1. monoclinic Ge$_2$BiSbSe$_5$ (No. 8): PET-MAD-S 1.6 (machine-learned potential) V/N 28.1 Å3/atom
2. monoclinic ScAlB$_2$N$_4$ (No. 6): DFT-PBE calculated largest energy gap near the Fermi level 2.034 eV, calculated gap between the highest occupied and lowest unoccupied levels 2.034 eV
3. monoclinic ordered Mg$_{0.4}$Cd$_{0.6}$Te (No. 8), point defect In$_{\mathrm{Mg}}$ (site 2 of 2), 1 out of 6: DFT-r2SCAN lattice parameter a 8.038 Å, unit-cell edge length b 4.639 Å, lattice parameter c 19.09 Å, ⟨d$_{NN}$⟩ (dopant site, 4-fold coordination) 2.969 Å, per-atom volume change ΔV/V$_0$ 1.618 %
4. ordered Al$_{0.25}$In$_{0.75}$Se, free-standing 2D crystal: DFT-PBEsol electron affinity 3.74 eV
5. rhombohedral Sb2Se3 (R-3m), sheet, 1 layer: DFT-HSE06 electron affinity 4.69 eV; vs measured: Sb2Se3 (Pnma): electron affinity 4.15 eV
6. trigonal Sc$_2$InGaO$_6$ (scandium indium gallium oxide) (No. 164), point defect Ga$_{\mathrm{Sc}}^{0}$, cell size N$_{atoms}$ = 30: DFT-PBEsol average nearest-neighbor outward relaxation at the defect site -0.085 Å, maximum atomic displacement in the host lattice 0.114 Å
7. orthorhombic W$_2$MoSi$_6$ (tungsten molybdenum silicide) (No. 21), (001) facet, slab thickness = 6.6 Å: DFT-HSE06 electron work function 4.36 eV
8. half-Heusler TiNiSi: DFT-PBE ΔE$_f$ -0.76 eV per atom
9. zinc-blende Si$_{0.5}$Ge$_{0.5}$(110) surface, slab thickness 11.7 Å, H-passivated: HSE06@PBE calculated smallest direct gap 1.570 eV
10. triclinic WSnTe$_2$Se$_2$ (No. 2): PET-OMAD-S (machine-learned potential) (remark: doubtful: the cell and its end members may not have kept one structure) ΔE$_{mix}$ vs. Imma WSnTe$_4$ and Imma WSnSe$_4$ 5.94 meV per atom
11. MgCdSe2 (R3m), (11-20) surface, 8.6 Å film: DFT-r2SCAN electron affinity 3.81 eV
12. monoclinic Ga$_2$O$_3$(100) surface, slab thickness = 11.9 Å: DFT-PBE VBM depth below vacuum 7.02 eV
13. monoclinic AlGa$_3$B$_2$P$_6$ (No. 6), point defect P$_{\mathrm{Ga}}^{0}$ (site 3 of 3), 24-atom supercell, referenced to the pure elements: DFT-PBEsol (remark: doubtful: it includes the strain energy of another functional's geometry) energy of formation 2.02 eV
14. monoclinic Ta$_6$O (tantalum oxide) (No. 12), point defect Va$_{\mathrm{O}}^{0}$, 28-site supercell, μ_Ta at the Ta-rich limit: DFT-PBEsol energy of formation 0.46 eV
15. orthorhombic ZrVSi$_2$ (zirconium vanadium silicide) (No. 31): PET-OMat-S (machine-learned potential) V/N 15.5 Å3/atom
16. trigonal SrMg$_2$N$_2$ (strontium magnesium nitride) (No. 164), (11-20) facet, slab thickness = 3.6 Å: PBE0@PBE VBM depth below vacuum 4.25 eV
17. C40 VSi$_2$, point defect Ti$_{\mathrm{V}}$, 16.7% Ti-doped: DFT-PBEsol density of states within about 0.4 eV of the Fermi energy 0.420 states/eV per atom
18. monoclinic CoPdSi$_2$ (cobalt palladium silicide) (No. 4): PET-OMat-S (machine-learned potential) ΔE$_f$ -0.41 eV per atom
19. hexagonal SnC (tin carbide) (No. 186): r2SCAN+rVV10 calculated largest energy gap near the Fermi level 1.117 eV, calculated gap between the highest occupied and lowest unoccupied levels 1.117 eV
20. orthorhombic tridymite (SiO$_2$) (No. 20): DFT-PBE V/N 15.7 Å3/atom; vs measured: volume 15.08 Å³/atom (diffraction)
21. triclinic Zr$_2$NbMoC$_4$ (zirconium niobium molybdenum carbide) (No. 2), point defect B$_{\mathrm{C}}$ (next to 2 Mo, 1 Nb and 3 Zr), 1 out of 16: DFT-r2SCAN density of states within about 0.4 eV of the Fermi energy 0.342 states/eV per atom
22. rhombohedral InScZnO$_4$ (indium scandium zinc oxide) (No. 160): DFT-PBEsol electron effective mass 0.26 m₀
23. monoclinic Y$_3$LuO$_6$ (yttrium lutetium oxide) (No. 8): DFT-PBEsol V/N 13.1 Å3/atom
24. PtPdAuIn (Pmm2): DFT-PBE B$_0$ 151 GPa
25. orthorhombic Nb$_2$O$_5$ (niobium oxide) (No. 59), (010) facet, slab thickness = 19.3 Å: DFT-PBE electron affinity 4.63 eV; vs measured: Nb2O5 (phase not stated): electron affinity 4.25 eV
26. orthorhombic Lu$_2$Co$_5$RuB$_4$ (lutetium cobalt ruthenium boride) (No. 65): MACE-MPA-0 (machine-learned potential) V/N 11.1 Å3/atom
27. cubic ZrN, point defect C$_{\mathrm{N}}$, 12.5% C-doped: DFT-PBE lattice parameter a 4.600 Å, ⟨d$_{NN}$⟩ (dopant site, 6-fold coordination) 2.280 Å, per-atom volume change ΔV/V$_0$ 1.042 %
28. CaZn2Sb2 (P-3m1), (11-20) surface, 6.6 Å film: DFT (LDA) VBM depth below vacuum 4.19 eV
29. α-Si3N4 (P31c), S substituting for N (site 4 of 4), 1 in 16: DFT-PBE (remark: doubtful: the moment doesn't fit the electron count, so bands are partly filled on this k-mesh) total spin moment m$_s$ of the cell 0.889 μ_B, maximum local spin moment 0.068 μ_B
30. tetragonal Ca$_2$Au$_2$Pb intermetallic (No. 127), (100) facet, slab thickness = 3.9 Å: PBE+D3(BJ) electron work function 3.25 eV
31. rhombohedral ordered AlTe$_{0.5}$Se$_{0.5}$ (No. 160), free-standing 2D crystal, 1L: PBE+D3(BJ) ΔE$_f$ -0.38 eV per atom
32. trigonal WMoSe$_3$Te (No. 156), point defect W$_{\mathrm{Te}}^{0}$, cell size N$_{atoms}$ = 24: rev-vdW-DF2 average nearest-neighbor outward relaxation at the defect site -0.190 Å, maximum atomic displacement in the host lattice 0.207 Å